compound	space group	case	theory	remark	result	experimental value
HfZr3N4	P-3m1	P-3m1 order with 25% unlike pairs	PET-OMAD-S (machine-learned potential)	-	Hill-averaged shear modulus G_H 147.2 GPa; Young's modulus (Voigt–Reuss–Hill average) 364.0 GPa; highest Gamma-point phonon wavenumber of the calculated cell 633.8 cm^-1; ΔE vs. P-6m2 order 0.029 meV atom⁻¹	-
CdZnO2	P3m1	-	DFT (LDA)	-	Hill-averaged shear modulus G_H 24.68 GPa; Young's modulus (Voigt–Reuss–Hill average) 69.64 GPa; elastic modulus C11 155.8 GPa; elastic modulus C12 104.7 GPa; elastic modulus C13 111.2 GPa; elastic modulus C33 223.6 GPa	-
TiNbS4	P21/c	-	PET-OMat-S (machine-learned potential)	-	Hill-averaged shear modulus G_H 48.00 GPa; Young's modulus (Voigt–Reuss–Hill average) 116.6 GPa; E − E(R-3m) -261.1 meV atom⁻¹; polycrystalline Poisson's ratio ν (Hill average) 0.214; polycrystalline longitudinal sound velocity 5.904 km/s; transverse sound velocity v_t of the polycrystalline aggregate 3.561 km/s	-
WTeO6	P4mm	-	SevenNet-l3i5 (machine-learned potential)	-	Hill-averaged shear modulus G_H 111.6 GPa; Young's modulus (Voigt–Reuss–Hill average) 271.8 GPa; highest Gamma-point phonon wavenumber of the calculated cell 962.0 cm^-1; polycrystalline Poisson's ratio ν (Hill average) 0.218; polycrystalline longitudinal sound velocity 7.213 km/s; transverse sound velocity v_t of the polycrystalline aggregate 4.331 km/s	-
ZnAsS	Pnma	-	PET-OMat-S (machine-learned potential)	-	Hill-averaged shear modulus G_H 19.26 GPa; Young's modulus (Voigt–Reuss–Hill average) 50.04 GPa; polycrystalline Poisson's ratio ν (Hill average) 0.299; polycrystalline longitudinal sound velocity 3.999 km/s; transverse sound velocity v_t of the polycrystalline aggregate 2.141 km/s; elastic-constant Debye temperature T_D 251.4 K	-
Fe2PtCo	Pmmm	-	MACE-MPA-0 (machine-learned potential)	-	Hill-averaged shear modulus G_H 69.36 GPa; Young's modulus (Voigt–Reuss–Hill average) 185.6 GPa; polycrystalline Poisson's ratio ν (Hill average) 0.338; polycrystalline longitudinal sound velocity 4.915 km/s; transverse sound velocity v_t of the polycrystalline aggregate 2.431 km/s; elastic-constant Debye temperature T_D 346.1 K	-
ScGa2AlN4	Cm	-	PET-MAD-S 1.6 (machine-learned potential)	-	Hill-averaged shear modulus G_H 82.66 GPa; Young's modulus (Voigt–Reuss–Hill average) 214.7 GPa	-
TiSiO4	F-43m	-	SevenNet-0+D3(BJ) (machine-learned potential)	-	Hill-averaged shear modulus G_H 23.83 GPa; Young's modulus (Voigt–Reuss–Hill average) 67.02 GPa; elastic modulus C11 139.6 GPa; elastic modulus C12 108.3 GPa; elastic modulus C44 31.60 GPa; polycrystalline Poisson's ratio ν (Hill average) 0.406	-
Ge2ZrSnO6	P4/mmm	-	MACE-MPA-0 (machine-learned potential)	-	Hill-averaged shear modulus G_H 58.40 GPa; Young's modulus (Voigt–Reuss–Hill average) 155.9 GPa; elastic modulus C11 243.7 GPa; elastic modulus C12 151.1 GPa; elastic modulus C13 89.93 GPa; elastic modulus C33 270.1 GPa	-
B2NP	P3m1	-	PET-OMat-S (machine-learned potential)	-	Hill-averaged shear modulus G_H 179.6 GPa; Young's modulus (Voigt–Reuss–Hill average) 419.3 GPa; elastic modulus C11 426.5 GPa; elastic modulus C12 76.83 GPa; elastic modulus C13 75.83 GPa; elastic modulus C33 602.1 GPa	-
CoPdCu	P-3m1	-	MACE-MPA-0 (machine-learned potential)	-	Hill-averaged shear modulus G_H 66.80 GPa; Young's modulus (Voigt–Reuss–Hill average) 176.5 GPa; elastic modulus C11 275.9 GPa; elastic modulus C12 123.5 GPa; elastic modulus C13 94.96 GPa; elastic modulus C33 302.2 GPa	-
SnSiO4	P21212	-	DFT-PBEsol	-	Hill-averaged shear modulus G_H 118.4 GPa; Young's modulus (Voigt–Reuss–Hill average) 304.8 GPa; polycrystalline Poisson's ratio ν (Hill average) 0.287; polycrystalline longitudinal sound velocity 8.134 km/s; transverse sound velocity v_t of the polycrystalline aggregate 4.447 km/s	-
BaCaZr2O6	Fm-3m	-	rigid-ion Morse (force field)	-	Hill-averaged shear modulus G_H 102.1 GPa; Young's modulus (Voigt–Reuss–Hill average) 258.2 GPa; elastic modulus C11 400.2 GPa; elastic modulus C12 73.92 GPa; elastic modulus C44 73.91 GPa; polycrystalline Poisson's ratio ν (Hill average) 0.264	-
Pb3Ge13	P3m1	-	PET-OMat-S (machine-learned potential)	-	Hill-averaged shear modulus G_H 25.06 GPa; Young's modulus (Voigt–Reuss–Hill average) 63.62 GPa; elastic modulus C11 79.07 GPa; elastic modulus C12 29.64 GPa; elastic modulus C13 25.98 GPa; elastic modulus C33 92.99 GPa	-
InGa2AlO6	Cm	-	MACE-MPA-0 (machine-learned potential)	-	Hill-averaged shear modulus G_H 61.23 GPa; Young's modulus (Voigt–Reuss–Hill average) 160.6 GPa; polycrystalline Poisson's ratio ν (Hill average) 0.312; polycrystalline longitudinal sound velocity 6.429 km/s; transverse sound velocity v_t of the polycrystalline aggregate 3.362 km/s; elastic-constant Debye temperature T_D 495.2 K	-
YIn2N3	Immm	at the lattice parameters of YSc2N3	PET-OMAD-S (machine-learned potential)	-	Hill-averaged shear modulus G_H 113.6 GPa; Young's modulus (Voigt–Reuss–Hill average) 292.3 GPa; polycrystalline Poisson's ratio ν (Hill average) 0.286; polycrystalline longitudinal sound velocity 6.816 km/s; transverse sound velocity v_t of the polycrystalline aggregate 3.729 km/s; elastic-constant Debye temperature T_D 537.5 K	-
Ga4Al3As6P	I-4m2	-	GFN1-xTB (tight binding)	-	Hill-averaged shear modulus G_H 30.59 GPa; Young's modulus (Voigt–Reuss–Hill average) 78.52 GPa; elastic modulus C11 107.7 GPa; elastic modulus C12 27.99 GPa; elastic modulus C13 46.70 GPa; elastic modulus C33 85.80 GPa	-
TlBr	Fm-3m	at the lattice parameters of TlI	rSCAN	-	Hill-averaged shear modulus G_H 4.75 GPa; Young's modulus (Voigt–Reuss–Hill average) 11.78 GPa; elastic modulus C11 15.03 GPa; elastic modulus C12 3.78 GPa; elastic modulus C44 4.25 GPa	unstrained TlBr (Pm-3m): shear modulus = 8.8 GPa, Young's modulus = 24 GPa
inverse perovskite Sc3AlC	-	-	DFT-PBE	-	Hill-averaged shear modulus G_H 83.73 GPa; Young's modulus (Voigt–Reuss–Hill average) 196.9 GPa; elastic modulus C11 220.4 GPa; elastic modulus C12 41.58 GPa; elastic modulus C44 80.13 GPa; polycrystalline Poisson's ratio ν (Hill average) 0.176	-
MnFe2NiGe2	P3m1	-	MACE-MPA-0 (machine-learned potential)	-	Hill-averaged shear modulus G_H 53.54 GPa; Young's modulus (Voigt–Reuss–Hill average) 141.1 GPa; elastic modulus C11 240.2 GPa; elastic modulus C12 107.2 GPa; elastic modulus C13 61.31 GPa; elastic modulus C33 229.4 GPa	-
In2GaAlO4	P-3m1	-	DFT-PBEsol	doubtful: the k-mesh, or the interpolation on it, may be too coarse	Hill-averaged shear modulus G_H 85.42 GPa; Young's modulus (Voigt–Reuss–Hill average) 216.1 GPa; elastic modulus C11 289.0 GPa; elastic modulus C12 88.26 GPa; elastic modulus C13 53.77 GPa; elastic modulus C33 416.8 GPa	-
Ti2CoCu	P4/mmm	-	PET-OMat-S (machine-learned potential)	-	Hill-averaged shear modulus G_H 27.50 GPa; Young's modulus (Voigt–Reuss–Hill average) 77.48 GPa; elastic modulus C11 159.5 GPa; elastic modulus C12 133.5 GPa; elastic modulus C13 130.4 GPa; elastic modulus C33 165.4 GPa	-
cubic double perovskite Ba2AgO6I	-	-	DFT-PBE	doubtful	Hill-averaged shear modulus G_H 29.31 GPa; Young's modulus (Voigt–Reuss–Hill average) 79.18 GPa; elastic modulus C11 116.2 GPa; elastic modulus C12 74.31 GPa; elastic modulus C44 36.73 GPa; polycrystalline Poisson's ratio ν (Hill average) 0.350	-
Fe	Fm-3m	-	PET-OMat-S (machine-learned potential)	-	Hill-averaged shear modulus G_H 99.92 GPa; Young's modulus (Voigt–Reuss–Hill average) 229.4 GPa; elastic modulus C11 168.7 GPa; elastic modulus C12 78.70 GPa; elastic modulus C44 169.1 GPa; polycrystalline Poisson's ratio ν (Hill average) 0.148	Fe (Im-3m): shear modulus = 81.6 GPa (293 K, soft), Young's modulus = 210 GPa (99% Fe); Fe (bcc, Im-3m): Poisson's ratio = 0.293
Fe3CoS2Se2	Pm	-	PET-OMat-S (machine-learned potential)	-	Hill-averaged shear modulus G_H 60.59 GPa; Young's modulus (Voigt–Reuss–Hill average) 155.5 GPa	-
hexagonal WC	P-6m2	on the lattice of WN	PET-OMat-S (machine-learned potential)	-	Hill-averaged shear modulus G_H 275.2 GPa; Young's modulus (Voigt–Reuss–Hill average) 673.1 GPa; elastic modulus C11 783.3 GPa; elastic modulus C12 239.1 GPa; elastic modulus C13 197.5 GPa; elastic modulus C33 808.8 GPa	unstrained WC (P-6m2): shear modulus = 262 GPa (298 K), C11 = 720 GPa (single crystal, ultrasonic pulse-echo), C12 = 254 GPa (single crystal, ultrasonic pulse-echo), C13 = 267 GPa (single crystal), C33 = 972 GPa (single crystal); unstrained WC (simple hexagonal, P-6m2): Young's modulus = 696 GPa
IrCo3Si4	Pm	-	PET-OMat-S (machine-learned potential)	-	Hill-averaged shear modulus G_H 93.89 GPa; Young's modulus (Voigt–Reuss–Hill average) 242.0 GPa; polycrystalline Poisson's ratio ν (Hill average) 0.289; polycrystalline longitudinal sound velocity 6.267 km/s; transverse sound velocity v_t of the polycrystalline aggregate 3.415 km/s; elastic-constant Debye temperature T_D 489.8 K	-
2H-SiGe	-	-	DFT-PBEsol	-	Hill-averaged shear modulus G_H 56.03 GPa; Young's modulus (Voigt–Reuss–Hill average) 136.9 GPa; elastic modulus C11 166.2 GPa; elastic modulus C12 46.41 GPa; elastic modulus C13 30.54 GPa	-
Cu2GaAlO4	P-3m1	-	DFT-r2SCAN	-	Hill-averaged shear modulus G_H 76.26 GPa; Young's modulus (Voigt–Reuss–Hill average) 200.7 GPa; elastic modulus C11 286.1 GPa; elastic modulus C12 88.29 GPa; elastic modulus C13 100.5 GPa	-
tetragonal BaTiO3	P4mm	-	rigid-ion Morse (force field)	doubtful	Hill-averaged shear modulus G_H 87.73 GPa; Young's modulus (Voigt–Reuss–Hill average) 223.1 GPa; polycrystalline Poisson's ratio ν (Hill average) 0.272; polycrystalline longitudinal sound velocity 6.806 km/s; transverse sound velocity v_t of the polycrystalline aggregate 3.812 km/s; elastic-constant Debye temperature T_D 539.6 K	shear modulus = 67 GPa (tetragonal, polycrystal, 293 K, isotropic average from single-crystal data), Young's modulus = 118 GPa (298 K, commercial ceramic), Poisson's ratio = 0.332 (tetragonal, polycrystal, 293 K), longitudinal speed of sound = 5.5 km/s, transverse speed of sound = 3160 m/s (298 K, poled ceramic, constant D)
SnGeBi4Se8	C2/m	-	GFN1-xTB (tight binding)	-	Hill-averaged shear modulus G_H 20.17 GPa; Young's modulus (Voigt–Reuss–Hill average) 53.84 GPa; polycrystalline Poisson's ratio ν (Hill average) 0.334	-
Cd6S5Te	P3m1	-	SevenNet-l3i5 (machine-learned potential)	-	Hill-averaged shear modulus G_H 14.69 GPa; Young's modulus (Voigt–Reuss–Hill average) 40.10 GPa; elastic modulus C11 69.77 GPa; elastic modulus C12 42.08 GPa; elastic modulus C13 35.72 GPa; elastic modulus C33 78.55 GPa	-